* MgHg₅Te₆ [P3m1], +1.5% axial strain in the [112̄0] direction: PBEsol calculated electronic band gap 0.00 eV
* ScTaMoIr [F4̄3m], fixed TiTaMoIr cell: PBEsol calculated electronic band gap 0.00 eV
* ZnV₂S₆ [C2/m]: rev-vdW-DF2 calculated electronic band gap 0.00 eV
* Cu₂ZnSnSe₂Te₂ [P1], P1 ordering, 67% unlike pairs: PBEsol calculated electronic band gap 0.00 eV
* C₄₈H₂₆N₂₀ [P1̄]: HISS (remark: doubtful: the gap is so narrow that the bands may be crossed or inverted) calculated electronic band gap 0.10 eV
* Au₂CuTiTe₄ [I4̄2m]: r²SCAN+SOC calculated electronic band gap 0.00 eV
* RhAlCu₂ [Pmm2], (001) biaxial strain, ε = -1%: HSE06 calculated electronic band gap 0.00 eV
* BaSn₂O₃ [C2/c], 0.5 GPa: PBEsol calculated electronic band gap 1.10 eV
* CaCu2SiSe3Te [Amm2], Cm order with 41% unlike pairs: B1WC calculated electronic band gap 1.89 eV
* PbB₂Te₄ [I422]: PBEsol calculated electronic band gap 0.69 eV
* Ba2MnP2O8 [C2/m], +1.6% biaxial strain in the (001) plane: HSE06 calculated electronic band gap 3.66 eV
* Sc₂AsTe [R3̄m], +1% axial strain in the [112̄0] direction: HSE06 calculated electronic band gap 0.00 eV
* BaCa₂Sn [Cmcm], (001) biaxial strain, ε∥ = +1.6%, ε⊥ = 0: r²SCAN calculated electronic band gap 0.00 eV
* Mg₂Pt₉Au [P4/mmm]: PBEsol calculated electronic band gap 0.00 eV
* Rb₄KNaAs₂ [P6̄m2]: r²SCAN+D4 calculated electronic band gap 0.23 eV
* CaIrO3-type MgGeO₃, (100) biaxial strain, ε = -2%: GLLB-SC calculated electronic band gap 5.52 eV [lab value: unstrained MgGeO3 (Pbca): optical gap 5.68 eV (polycrystal, 295 K, diffuse reflectance)]
* TaI₃Br [C2/m]: M06-SX calculated electronic band gap 1.25 eV
* Sc2GeO4 [Fd-3m]: BEEF-vdW calculated electronic band gap 2.23 eV
* Al₂GeS [I4̄2d], 4 GPa: SCAN0 calculated electronic band gap 2.48 eV
* Ag₂PbMo₂O₈ [R3̄m]: r²SCAN calculated electronic band gap 2.95 eV
* c-TiS₂, -1.6% axial strain in the [001] direction: HSE06 calculated electronic band gap 0.20 eV [lab value: unstrained TiS2 (P-3m1): band gap 0.2 eV (approximate, degenerate semiconductor)]
* V₂MnIr₉ [P4/mmm]: HSEsol (remark: not the ground state) calculated electronic band gap 0.00 eV
* RhSnS [P2₁/c]: PBEsol+DMFT calculated electronic band gap 0.20 eV
* GeSSe [Pm]: LDA calculated electronic band gap 0.00 eV
* Mn₂Co₃NiAu₂N [Fmm2], (001) biaxial strain, ε = -1.5%: HSE06 calculated electronic band gap 0.00 eV
* AsS₂ [C2/m], -1% axial strain in the [010] direction: evGW0@PBEsol calculated electronic band gap 1.48 eV
* KLiZnO₂ [C2/m], +2.4% axial strain in the [001] direction: HSE06 calculated electronic band gap 3.91 eV
* RaO [P63/mmc]: PBEsol calculated electronic band gap 2.00 eV
* gamma-MoC [P6̄m2], under uniaxial strain of +2% in the [11̄00] direction, other dimensions fixed: SCAN calculated electronic band gap 0.00 eV [lab value: unstrained MoC (NaCl type, Fm-3m): band gap 0 eV (a metal, no gap)]
* Hf₂SSeTe₂ [Pmm2]: HSE06 calculated electronic band gap 0.00 eV
* LaLuV₂O₈ [I4̄m2]: optB88-vdW calculated electronic band gap 2.95 eV
* LiAlSnPbO₆ [R3]: HSE12s calculated electronic band gap 3.04 eV